compound & symmetry & case & method & remark & result & expt. \\
\hline
Ti$_{3}$VS$_{3}$Se$_{5}$ & P3m1 & - & GAM & doubtful: the average over energy may be far from the value at the Fermi level itself, and can even change the other way & average DOS within approximately ±0.4 eV of the Fermi level 0.463 states/eV per atom & - \\
FeO & I4/mmm & on the lattice of FeN & r2SCAN meta-GGA & - & average DOS within approximately ±0.4 eV of the Fermi level 1.246 states/eV per atom; largest local magnetic moment (spin contribution) 3.620 μB & FeO (Fm-3m): ordered moment 4.03 μB (for Fe, for the composition Fe₀.₉₉O, at 8 K, by neutron diffraction, on a powder) \\
ZrTiSi$_{2}$ & Pmm2 & at a pressure of 6 GPa & DFT-LDA & - & average DOS within approximately ±0.4 eV of the Fermi level 0.563 states/eV per atom & - \\
Ge$_{3}$Si$_{2}$C & P3m1 & +2% equibiaxial strain in (10$\bar{1}$0) & DFT (PBEsol) & - & average DOS within approximately ±0.4 eV of the Fermi level 0.165 states/eV per atom; strain energy per atom 8.588 meV per atom; mean in-plane stress σ$_{∥}$ (positive = tensile) 3.825 GPa & - \\